Calculated properties

When Sb2O3 (Fd-3m) is measured, the volume is 17.34 Å³/atom (diffraction).
Task: estimate the rVV10 result for Sb2O3 [P-1].
Answer: average volume per atom 20 Å3/atom

Task: estimate the HSE result for WRu2Cu [Pmmm].
Answer: mean density of states in a window of roughly ±0.2 eV centred on EF 0.314 states/eV per atom, average electron speed at the Fermi level 5.609 10⁵ m/s, G_VRH 126.4 GPa, Young's modulus (Voigt–Reuss–Hill average) 330.0 GPa, Poisson's ratio (Voigt–Reuss–Hill average) 0.305 and polycrystalline longitudinal sound velocity 5.738 km/s

Q: What does r²SCAN give for GeSi7 [R3]?
A: The average volume per atom is 19 Å3/atom.

Task: estimate the r²SCAN result for La4SnSe3 [I4/mmm] (ε_[100] = +1.6%, uniaxial).
Answer: c-axis lattice parameter 12.47 Å, density ρ 6.131 g cm⁻³, average nearest-neighbor distance 3.101 Å, shortest center-to-vertex distance in the Se coordination polyhedron 3.073 Å, d_max from Se to its first coordination shell 3.174 Å and avg. transverse strain εT -0.164 %

Experiment gives RuS2 (pyrite, Pa-3) at ambient pressure a band gap of 1.3 eV (indirect, approximate, optical absorption).
Task: estimate the HSE result for laurite (RuS2) (P = 6 GPa).
Answer: computed bandgap energy 1.7 eV

Q: What does SevenNet-0 (machine-learned potential) give for CdHg3S3Se [R3m]?
A: The bulk modulus is 47 GPa.

Task: estimate the r²SCAN-L result for Y4RuZn3 [P4/mmm].
Answer: mean density of states in a window of roughly ±0.2 eV centred on EF 0.804 states/eV per atom

Task: estimate the GGA-PBEsol result for NiZnSi [Imma].
Answer: E_f -0.2 eV per atom

Q: What does GGA-PBEsol give for TiAuZn4 [P6/mmm]?
A: The wavenumber of the lowest-lying optical phonon at the Brillouin zone centre (negative if imaginary) is 53.62 cm-1, the phonon resistivity ρph perpendicular to c at T = 300 K is 27.10 micro-ohm cm, the phonon-limited resistivity along the c axis at 300 K is 14.35 micro-ohm cm, the dimensionless electron–phonon coupling λel-ph is 0.382 and the electron mean free path λ (300 K) is 5.889 nm.

Task: estimate the r²SCAN result for MoZr2N [Immm].
Answer: wavenumber of the lowest-lying optical phonon at the Brillouin zone centre (negative if imaginary) 138.3 cm-1

Q: What does AM05 give for BiTeF [R-3m]?
A: The computed Eg^dir is 1.093 eV.

Q: What does PET-OMAD-S (machine-learned potential) give for TiRuTe [F-43m] (remark: without LO-TO splitting)?
A: The highest phonon wavenumber at q = 0 (without LO–TO splitting) is 202 cm-1.

Task: estimate the PET-OMat-S (machine-learned potential) result for CuNiP [P4/nmm].
Answer: bulk modulus 150 GPa

Task: estimate the DFT-LDA result for Mg5SSe4 [Immm].
Answer: orientationally averaged effective hole mass (harmonic average) 0.576 m₀

Task: estimate the HSE result for HfSn3O8 [Pm] (lattice parameters set to HfTi3O8 values).
Answer: computed bandgap energy 3.9 eV

Q: What does HSE give for Cu2Al7 [P-31m] (lattice parameters set to Ag2Al7 values) (remark: doubtful)?
A: The mean density of states in a window of roughly ±0.2 eV centred on EF is 0.293 states/eV per atom.

Q: What does GGA-PBEsol give for AgPt3 [Pmmm]?
A: The dimensionless electron–phonon coupling λel-ph is 0.358 and the electron mean free path λ (300 K) is 6.582 nm.

Task: estimate the EAM (force field) result for Au3AgCu2 [P4/mmm].
Answer: average volume per atom 15 Å3/atom

Task: estimate the PET-OMat-S (machine-learned potential) result for HfTaSi [Ima2] (remark: without LO-TO splitting).
Answer: highest phonon wavenumber at q = 0 (without LO–TO splitting) 383 cm-1

Q: What does GGA-PBEsol give for Ba2AlTaO6 [Fm-3m]?
A: The bulk modulus is 176 GPa.

Q: What does HSE give for IrPSe [P2_13]?
A: The computed Eg^dir is 2.785 eV.

Task: estimate the GGA-PBEsol result for Al2CrN3 [C2/m] (lattice parameters set to Sc2CrN3 values).
Answer: magnetic moment 0.0 μB/atom

Q: What does rigid-ion Morse (force field) give for GdCuO2 [P63/mmc] (at 3 GPa) (remark: doubtful: it relaxed to a cell whose proportions differ from the given one's by over 8%; without LO-TO splitting)?
A: The highest phonon wavenumber at q = 0 (without LO–TO splitting) is 814 cm-1.

Task: estimate the PET-OMat-S (machine-learned potential) result for Mg2Hg2ZnS5 [Cm].
Answer: average volume per atom 24 Å3/atom